| Crystal | Space group | Theory | Atomic volume [A^3/atom] | experimental value |
|---|---|---|---|---|
| 1T-Sc2CCl2 | P-3m1 | r2SCAN | 19 | - |
| Hf2ZrC2OF | R3m, rhombohedral | r2SCAN | 12 | - |
| K2Tl2V2O7 | P-3m1, trigonal | r2SCAN | 18 | - |
| Cr4B3N | Cmcm | r2SCAN | 8 | - |
| Ra2PO2N2H | P212121, orthorhombic | r2SCAN+D4 | 15 | - |
| Ni3B4 | Immm | PBEsol | 8 | - |
| Sc2CSe | P63/mmc, hexagonal | r2SCAN | 16 | - |
| Gd2MgZrO6 | P21/c, monoclinic | HSE06 | 12 | - |
| Sr2CoCrO8 | P-1, triclinic | r2SCAN | 14 | - |
| Ni3CuGaGe | P-6m2, hexagonal | r2SCAN | 12 | - |
| AgGaAl2C | R-3m | r2SCAN | 14 | - |
| Zr36Au17C18S | P-6m2, hexagonal | r2SCAN | 17 | - |
| Sc2Co3Si | P63/mmc | r2SCAN | 14 | volume 13.96 Å³/atom (diffraction) |
| CaMoTeO6 | P-421m, tetragonal | r2SCAN | 14 | - |
| Ti3Cd2Al | P4mm, tetragonal | r2SCAN | 18 | - |
| Nb2In4Al | P4/mbm, tetragonal | r2SCAN | 21 | - |